DFT results

Compound & Symmetry & Case & measured & Functional & Remark & Result \\
\hline
PdF4 & No. 43 & - & - & r²SCAN & - & density ρ 4.84 g/cm³; E_coh 2.89 eV atom⁻¹ \\
K2MgIrO6 & Fm-3m & - & - & GGA-PBE & - & density ρ 5.07 g/cm³; decomposition energy (negative if stable) 23 meV atom⁻¹; E_coh 4.26 eV atom⁻¹; total density of states (TDOS) at EF 0.56 per eV per atom \\
MnNiS2 & No. 51 & - & - & r²SCAN & - & density ρ 4.77 g/cm³; decomposition energy (negative if stable) 41 meV atom⁻¹; E_coh 4.21 eV atom⁻¹ \\
TbCrO4 & I41/amd & - & - & GGA-PBE & - & B0 125 GPa \\
GdCoN6H12 & No. 148 & - & - & r2SCAN+rVV10 & the magnetic order is undecided & net spin moment 0.3 μB per atom \\
W2NiLi2O8 & No. 2 & - & - & r²SCAN & - & net spin moment 0.0 μB per atom \\
HgIBr & No. 12 & - & HgIBr (alloy, Cmc21): band gap 2.7 eV (approximate absorption edge from UV-vis diffuse reflectance) & r2SCAN+rVV10 & - & theoretical Eg 2.2 eV \\
Mg3KCs2P3 & No. 189 & - & - & r²SCAN & - & volume 31 A^3/atom \\
Eu2CsBr4Cl & No. 140 & - & - & r2SCAN+rVV10 & - & theoretical dE_g/d ln V 1.04 eV; band gap pressure coefficient -56.1 meV per GPa; theoretical derivative of the smallest direct bandgap with respect to ln V 1.03 eV; magnetic moment increase Δμ/μ under 1% tensile volumetric strain 0.00 % \\
ZnRu2O4 & Fd-3m & - & - & r²SCAN & - & net spin moment 0.3 μB per atom \\
ScBC & No. 187 & - & - & r²SCAN & - & density ρ 4.20 g/cm³; E_coh 6.61 eV atom⁻¹; total density of states (TDOS) at EF 0.09 per eV per atom \\
scacchite (MnCl2) & R-3m & - & density 2.988 g/cm³ (scacchite, 298 K, X-ray diffraction) & r2SCAN+U & - & density ρ 2.88 g/cm³; decomposition energy (negative if stable) -342 meV atom⁻¹ \\
Mn3Li2S4 & No. 121 & - & - & GGA-PBE & - & density ρ 2.89 g/cm³; E_coh 3.92 eV atom⁻¹ \\
CrSO4F & No. 82 & - & - & r2SCAN+U & - & net spin moment 0.0 μB per atom \\
V2LiO5 & No. 11 & - & - & r2SCAN+U & - & net spin moment 0.0 μB per atom \\
Fe3Ni6Si3O16 & No. 5 & - & - & HSE & - & theoretical Eg 1.7 eV \\
Mn2OSe & No. 122 & - & - & BEEF-vdW & - & volume 18 A^3/atom \\
Mg3BaTe4 & No. 121 & - & - & r²SCAN & - & density ρ 4.34 g/cm³; decomposition energy (negative if stable) 114 meV atom⁻¹; E_coh 3.24 eV atom⁻¹ \\
GaSmSb2 & No. 20 & compare: mixture & - & RPBE against the same mixture & - & RPBE energy relative to the mixture of competing phases 65 meV atom⁻¹ \\
Li2GeO3 & No. 12 & - & - & r2SCAN0 & - & formation energy from the elements -2.2 eV atom⁻¹ \\
Hg2IrCa5 & No. 69 & - & - & r²SCAN & - & volume 29 A^3/atom \\
SnMg & No. 123 & - & - & GGA-PBE & - & B0 45 GPa \\
ThCuCsSe3 & No. 11 & - & - & r²SCAN & - & theoretical Eg 1.3 eV \\
BeLiPO4 & No. 14 & - & - & r²SCAN & - & formation energy from the elements -2.7 eV atom⁻¹ \\